Simulation summary

Crystal  Symmetry  System  Functional  Remark  Result  observed
trigonal Cd₂SnS₃  P-3m1  -  HSE  -  calculated smallest direct gap 1.510 eV  -
K2SnBr6  Fm-3m  on the lattice of K2SnCl6  HSE  -  calculated smallest direct gap 1.835 eV  -
monoclinic C₁₄H₂₄Si₂  C2/m  at 1.5 GPa  HSE06+D3  -  calculated smallest direct gap 5.645 eV; hole mass (harmonic mean over directions) 2.341 m_e  -
monoclinic Mg₂HgZnTe₄  Pm  -  HSE  -  calculated smallest direct gap 1.464 eV; hole mass (harmonic mean over directions) 0.244 m_e  -
orthorhombic Cu₄In₄Se₇S  Imm2  -  sX-LDA  -  calculated smallest direct gap 0.795 eV  -
Cd2AlIn3O8  R-3m  -  HSE  -  calculated smallest direct gap 2.743 eV  -
CsPbBr3  P4/mbm  +2.4% biaxial strain in the (001) plane, other dimensions held  r²SCAN  -  calculated smallest direct gap 2.345 eV  -
α-yttrium fluorosulfide  P4/nmm  -  evGW0@r2SCAN  -  calculated smallest direct gap 2.996 eV; median energy of the optical transitions 8.082 eV  -
tetragonal Pb₄SnS₃Se₂  I4/mmm  at 1 GPa  r²SCAN  -  calculated smallest direct gap 0.296 eV  -
triclinic In₂Ga₂B₄AsP₇  P1  P1 order with 26% unlike pairs  GGA-PBEsol  doubtful: a label or description may not fit the structure that was computed  calculated smallest direct gap 0.190 eV  -
Y6WO12  R-3  at 8 GPa  HSE  -  calculated smallest direct gap 4.495 eV; median energy of the optical transitions 10.61 eV  -
triclinic C₆H₅NO₂  P-1  -  M06-SX  -  calculated smallest direct gap 4.934 eV  -
triclinic Ba₃PbW₂O₆F₈  P1  on the lattice of Ba3CaW2O6F8  r2SCAN0  -  calculated smallest direct gap 5.751 eV  -
SrCu2SiS4  P-42c  at 6 GPa  r²SCAN  -  calculated smallest direct gap 1.215 eV  SrCu2SiS4 (P31) at ambient pressure: smallest direct gap 3.4 eV (powder, diffuse reflectance)
Pb4SSe2Te  P-4m2  -  HSE  -  calculated smallest direct gap 0.944 eV  -
trigonal Mg₂SiS₄  P-3m1  +2% uniaxial strain along [11-20], other dimensions held  r²SCAN  -  calculated smallest direct gap 2.752 eV  -